Computed values

The (101) facet of BF7S (space group Pnma) was studied in r²SCAN, where its surface energy equals 0.05 J m-2. Within r²SCAN, GePaRh (space group Pnma) is found to have a theoretical density of 11.84 g cm⁻³, an energy relative to the most stable decomposition products of -122 meV/atom, a cohesive energy Ec of 6.11 eV/atom and a density of states at the Fermi level of 0.15 per eV per atom. Within PET-MAD, in a cluster expansion on structures that the potential relaxed and DFT didn't, Ga2Al2GeO8 (space group C2/m) (pair: Al Ga) is found to have an order–disorder Tc (MLIP cluster expansion) of 620 K, a complete disordering temperature (MLIP-based cluster expansion) of 3720 K, an anti-site defect concentration at T = 1000 K (MLIP-trained CE) of 31.1 % and a cluster-expansion ordering energy based on a machine-learned interatomic potential of 11 meV/atom. Within Boltzmann equation in r2SCAN, CdF2 (space group P42/mnm) (temperature: 300) is found to have a κl,avg (300 K, phonon BTE, r2SCAN) of 2.73 W/(m K), a worst-direction phonon thermal conductivity kph at room temperature (Boltzmann transport, r2SCAN) of 2.51 W/(m K), an anisotropy factor κ_lat(max)/κ_lat(min) at room temperature from the BTE with the r2SCAN meta-GGA of 1.26, a mean relative spectral width of the phonon modes at room temperature from Boltzmann transport theory at the r²SCAN level of 6.88 % and a fraction of the phonon thermal conductivity carried by interband tunneling at room temperature (r2SCAN BTE) of 11.88 %. When CdF2 (Fm-3m) is measured, the thermal conductivity is 4.3 W/(m K) (300 K). Within r2SCAN+U, Cu3Ti2O6 (space group C2/m) is found to have an E_form of -2.05 eV/atom. LaSiO2N (space group P4/mmm) was studied in HSE06, where its calculated bandgap energy equals 2.67 eV. Within AMSET without the carriers' screening of phonons (r2SCAN's bands fitted to HSE06's, with spin-orbit coupling), PtSiTi (space group F-43m) (temperature: 300, bands: hse06, carriers: holes, doping: 19) is found to have a polar optical phonon scattering rate of holes in the pure crystal at room temperature of 18.9 per ps, a Seebeck coefficient calculated with AMSET at room temperature and a hole concentration of 10¹⁹ cm⁻³ of 416 μV/K and a ratio of the maximum p-type power factor along the best axis to the worst-axis power factor at the same carrier concentration (AMSET, 300 K) of 1.0. Within r²SCAN, BaO4Pd2 (space group I41/a) is found to have a magnetic moment per atom of 0.28 μ_B/atom. Au2SiTe3 (space group Cc) was studied in r2SCAN+rVV10, where its V/N equals 27.8 A^3/atom. Within HSE06, PbPo (space group Fm-3m) is found to have a calculated min. direct gap of 0.65 eV. Within G0W0 with spin-orbit coupling, ZnBe2Te3 (space group P3m1) is found to have a calculated bandgap energy of 2.61 eV. Cu11CoIn4S16 (space group P-4) was studied in r2SCAN+rVV10, where its incompressibility equals 85 GPa.